Compound & Space group & System & Method & Remark & Result & observed \\
\hline
Mg$_2$CdO$_3$ (magnesium cadmium oxide) & Cc & - & DD-r²SCANH & - & calculated largest spacing between adjacent energy levels near the Fermi level 4.546 eV; calculated energy separation between the highest filled and lowest empty states 4.546 eV & - \\
ordered In$_{0.25}$Al$_{0.75}$As$_{0.75}$Sb$_{0.25}$ & P3m1 & - & evGW0@PBEsol & - & calculated largest spacing between adjacent energy levels near the Fermi level 1.086 eV; calculated energy separation between the highest filled and lowest empty states 1.086 eV & - \\
Ge4SSe3 & Pc & neutral Se-on-S antisite, 32-atom cell & HSE06 & - & calculated largest spacing between adjacent energy levels near the Fermi level 1.405 eV; calculated energy separation between the highest filled and lowest empty states 1.405 eV & GeS0.25Se0.75 (alloy, Pnma): band gap = 1.27 eV (nanostructure, diffuse reflectance) \\
mercury(I) tungstate (Hg$_2$WO$_4$) & C2/c & neutral O monovacancy (3-fold site), supercell size: 28 atoms & r2SCAN & - & calculated largest spacing between adjacent energy levels near the Fermi level 1.736 eV; calculated energy separation between the highest filled and lowest empty states 1.736 eV & - \\
CaYAgS$_3$ (calcium yttrium silver sulfide) & C2/m & P dopant on a S site (next to 4 Ag and 2 Y), 1/18 substitution & HSE06 & - & calculated largest spacing between adjacent energy levels near the Fermi level 1.001 eV; calculated energy separation between the highest filled and lowest empty states 0.000 eV & - \\
Ac$_2$PH$_2$Br & P-3m1 & neutral P monovacancy, supercell size: 24 atoms & PBEsol & - & calculated largest spacing between adjacent energy levels near the Fermi level 0.807 eV; calculated energy separation between the highest filled and lowest empty states 0.000 eV & - \\
YSc$_5$InN$_7$ (yttrium scandium indium nitride) & R3m & - & DD-PBE0 & - & calculated largest spacing between adjacent energy levels near the Fermi level 0.998 eV; calculated energy separation between the highest filled and lowest empty states 0.998 eV & - \\
NaHCN$_2$ & Pbcm & neutral O interstitial defect, supercell size: 40 atoms & HISS & - & calculated largest spacing between adjacent energy levels near the Fermi level 5.368 eV; calculated energy separation between the highest filled and lowest empty states 5.368 eV & - \\
SrCa$_2$Te$_3$ (strontium calcium telluride) & P-3m1 & P dopant on a Te site (next to 6 Ca), 8.33% P doping & r2SCAN & - & calculated largest spacing between adjacent energy levels near the Fermi level 1.407 eV; calculated energy separation between the highest filled and lowest empty states 0.118 eV & - \\
Zn$_2$In$_2$S$_5$ (zinc indium sulfide) & - & neutral Zn monovacancy (site 2 of 2) in a sheet, supercell size: 36 atoms & HSE06 & doubtful: the moment doesn't fit the electron count, so bands are partly filled on this k-mesh & calculated largest spacing between adjacent energy levels near the Fermi level 0.696 eV; calculated energy separation between the highest filled and lowest empty states 0.000 eV; total spin magnetic moment of the cell 1 μB; largest atomic spin magnetic moment 0.494 μB & - \\
ordered Sc$_{0.375}$In$_{0.125}$Al$_{0.5}$N & Cm & - & DD-r²SCANH & - & calculated largest spacing between adjacent energy levels near the Fermi level 2.612 eV; calculated energy separation between the highest filled and lowest empty states 2.612 eV & - \\
BaWN$_3$ (barium tungsten nitride) & P1 & - & HSE06 & - & calculated largest spacing between adjacent energy levels near the Fermi level 1.780 eV; calculated energy separation between the highest filled and lowest empty states 1.780 eV & - \\